orthorhombic TaWSi4 [Cmmm, #65] was studied in PBE, where its electronic DOS in a window of about ±0.2 eV centered on the Fermi energy equals 0.229 states/eV per atom.
When Au (Fm-3m) at ambient pressure is measured, the plasma energy is 9.03 eV (Drude fit by eye to infrared optical constants). Au (at 4 GPa) was studied in PBE, where its electronic DOS in a window of about ±0.2 eV centered on the Fermi energy equals 0.277 states/eV per atom, its average Fermi velocity equals 13.57 10⁵ m/s, its direction-averaged Drude plasma frequency equals 9.078 eV and its bulk resistivity × MFP, directional mean equals 8.234 10⁻¹⁶ Ω m².
Within rSCAN, Al [Fm-3m] (at 12 GPa) is found to have an electronic DOS in a window of about ±0.2 eV centered on the Fermi energy of 0.316 states/eV per atom and an average Fermi velocity of 15.58 10⁵ m/s.
tetragonal CaRu2P2 [I4/mmm, #139] was studied in PBE, where its electronic DOS in a window of about ±0.2 eV centered on the Fermi energy equals 0.280 states/eV per atom.
CsCl-type LiAg [Pm-3m, #221] was studied in WC, where its electronic DOS in a window of about ±0.2 eV centered on the Fermi energy equals 0.287 states/eV per atom.
Within PBE, CaGe2 [I4/mmm] is found to have an electronic DOS in a window of about ±0.2 eV centered on the Fermi energy of 0.506 states/eV per atom and an average Fermi velocity of 5.620 10⁵ m/s.
tetragonal RuCoSi2 [P4/mmm, #123] was studied in vdW-DF, where its electronic DOS in a window of about ±0.2 eV centered on the Fermi energy equals 0.509 states/eV per atom and its average Fermi velocity equals 3.647 10⁵ m/s.
gamma-TiAl (at 4 GPa) was studied in r2SCAN, where its electronic DOS in a window of about ±0.2 eV centered on the Fermi energy equals 0.781 states/eV per atom, its average Fermi velocity equals 4.151 10⁵ m/s, its direction-averaged Drude plasma frequency equals 5.095 eV, its Drude ħω_p (ab-plane component) equals 5.279 eV, its c-axis Drude plasma frequency equals 4.705 eV and its bulk resistivity × MFP, directional mean equals 8.914 10⁻¹⁶ Ω m².
Within r2SCAN, rhombohedral HfTaVC2 [R3m, #160] is found to have an electronic DOS in a window of about ±0.2 eV centered on the Fermi energy of 0.357 states/eV per atom, a direction-averaged Drude plasma frequency of 2.531 eV, a Drude ħω_p (ab-plane component) of 2.424 eV, a c-axis Drude plasma frequency of 2.731 eV, a bulk resistivity × MFP, directional mean of 25.33 10⁻¹⁶ Ω m² and a basal-plane resistivity scaling figure of merit (ρ_0λ) of 27.05 10⁻¹⁶ Ω m².
Within PW91+SOC, γ-CuTi-type ZrAg is found to have an electronic DOS in a window of about ±0.2 eV centered on the Fermi energy of 0.559 states/eV per atom and an average Fermi velocity of 4.998 10⁵ m/s.
Nb2WCN2 [P3m1] was studied in PW91, where its electronic DOS in a window of about ±0.2 eV centered on the Fermi energy equals 0.193 states/eV per atom.
hexagonal Hf3TiN4 [P-6m2, #187] was studied in r2SCAN, where its electronic DOS in a window of about ±0.2 eV centered on the Fermi energy equals 0.276 states/eV per atom.
Within optB88-vdW, cubic Hg2S [Pn-3m, #224] (remark: doubtful) is found to have an electronic DOS in a window of about ±0.2 eV centered on the Fermi energy of 0.704 states/eV per atom.
alpha-Ti [P63/mmc] was studied in revTPSS, where its electronic DOS in a window of about ±0.2 eV centered on the Fermi energy equals 1.019 states/eV per atom and its average Fermi velocity equals 2.862 10⁵ m/s.
AlB2-type YB2 (-2.4% biaxial strain in the (0001) plane) was studied in PBEsol, where its electronic DOS in a window of about ±0.2 eV centered on the Fermi energy equals 0.360 states/eV per atom, its average Fermi velocity equals 5.891 10⁵ m/s, its direction-averaged Drude plasma frequency equals 5.546 eV, its Drude ħω_p (ab-plane component) equals 5.854 eV, its c-axis Drude plasma frequency equals 4.871 eV and its bulk resistivity × MFP, directional mean equals 10.19 10⁻¹⁶ Ω m².
NiAs-type SnCu was studied in PBEsol, where its electronic DOS in a window of about ±0.2 eV centered on the Fermi energy equals 0.329 states/eV per atom, its average Fermi velocity equals 11.56 10⁵ m/s, its direction-averaged Drude plasma frequency equals 8.239 eV, its Drude ħω_p (ab-plane component) equals 8.543 eV, its c-axis Drude plasma frequency equals 7.595 eV and its bulk resistivity × MFP, directional mean equals 8.963 10⁻¹⁶ Ω m².
trigonal CaZn2Sb2 [P-3m1, #164] (-1% biaxial strain in the (0001) plane) was studied in PBEsol, where its electronic DOS in a window of about ±0.2 eV centered on the Fermi energy equals 0.037 states/eV per atom, its ΔE vs. the undeformed cell equals 1.632 meV/atom and its average in-plane normal stress (+ tensile, − compressive) equals -1.101 GPa.
Within r2SCAN, Ag (at 3 GPa) (remark: doubtful) is found to have an electronic DOS in a window of about ±0.2 eV centered on the Fermi energy of 0.253 states/eV per atom.
hexagonal TiSe [P-6m2, #187] (on the lattice of TiS) was studied in r2SCAN, where its electronic DOS in a window of about ±0.2 eV centered on the Fermi energy equals 0.159 states/eV per atom and its average Fermi velocity equals 2.803 10⁵ m/s.
Within LDA, LiRhAl2 [Fm-3m] is found to have an electronic DOS in a window of about ±0.2 eV centered on the Fermi energy of 0.362 states/eV per atom and an average Fermi velocity of 8.156 10⁵ m/s.
trigonal Ga2PSb [P3m1, #156] was studied in PBE, where its electronic DOS in a window of about ±0.2 eV centered on the Fermi energy equals 0.052 states/eV per atom.
Within optB88-vdW, fluorite-type CoSi2 [Fm-3m] (-1% uniaxial strain along [001]) is found to have an electronic DOS in a window of about ±0.2 eV centered on the Fermi energy of 0.354 states/eV per atom, an average Fermi velocity of 7.287 10⁵ m/s, a ΔE vs. the undeformed cell of 0.464 meV/atom and a uniaxial stress (tension positive) of -1.185 GPa.
Nb2C [P-3m1] (at 3 GPa) was studied in WC, where its electronic DOS in a window of about ±0.2 eV centered on the Fermi energy equals 0.478 states/eV per atom and its average Fermi velocity equals 3.093 10⁵ m/s.
tetragonal HfTaCN [P4/mmm, #123] was studied in PBEsol, where its electronic DOS in a window of about ±0.2 eV centered on the Fermi energy equals 0.313 states/eV per atom, its average Fermi velocity equals 9.101 10⁵ m/s, its direction-averaged Drude plasma frequency equals 7.990 eV, its Drude ħω_p (ab-plane component) equals 7.937 eV, its c-axis Drude plasma frequency equals 8.094 eV and its bulk resistivity × MFP, directional mean equals 7.348 10⁻¹⁶ Ω m².
Within WC, B1 ZrN (-1.5% biaxial strain in the (001) plane) is found to have an electronic DOS in a window of about ±0.2 eV centered on the Fermi energy of 0.315 states/eV per atom, an average Fermi velocity of 10.61 10⁵ m/s, a ΔE vs. the undeformed cell of 11.09 meV/atom and an average in-plane normal stress (+ tensile, − compressive) of -10.38 GPa.
fluorite-type PtAl2 [Fm-3m, #225] was studied in PBE, where its electronic DOS in a window of about ±0.2 eV centered on the Fermi energy equals 0.392 states/eV per atom and its average Fermi velocity equals 9.926 10⁵ m/s.
CsCl-type RuAl was studied in PW91, where its electronic DOS in a window of about ±0.2 eV centered on the Fermi energy equals 0.816 states/eV per atom and its average Fermi velocity equals 5.427 10⁵ m/s.
Within LDA, tetragonal K2CuBr4 [P4/mmm, #123] (remark: doubtful) is found to have an electronic DOS in a window of about ±0.2 eV centered on the Fermi energy of 0.365 states/eV per atom.
tetragonal Cu2RhPt [P4mm, #99] was studied in PBE, where its electronic DOS in a window of about ±0.2 eV centered on the Fermi energy equals 1.224 states/eV per atom and its average Fermi velocity equals 2.731 10⁵ m/s.
Within SCAN, tetragonal TaRuRhTi [P4mm, #99] is found to have an electronic DOS in a window of about ±0.2 eV centered on the Fermi energy of 0.750 states/eV per atom and an average Fermi velocity of 3.929 10⁵ m/s.
tetragonal TaWGe4 [P4/mmm, #123] was studied in r2SCAN, where its electronic DOS in a window of about ±0.2 eV centered on the Fermi energy equals 0.262 states/eV per atom, its direction-averaged Drude plasma frequency equals 4.069 eV, its Drude ħω_p (ab-plane component) equals 4.620 eV, its c-axis Drude plasma frequency equals 2.645 eV, its bulk resistivity × MFP, directional mean equals 20.05 10⁻¹⁶ Ω m² and its basal-plane resistivity scaling figure of merit (ρ_0λ) equals 15.68 10⁻¹⁶ Ω m².
rock-salt NbC [Fm-3m, #225] (+1.6% biaxial strain in the (001) plane, other dimensions held) was studied in PBE+SOC, where its electronic DOS in a window of about ±0.2 eV centered on the Fermi energy equals 0.374 states/eV per atom and its average Fermi velocity equals 7.891 10⁵ m/s.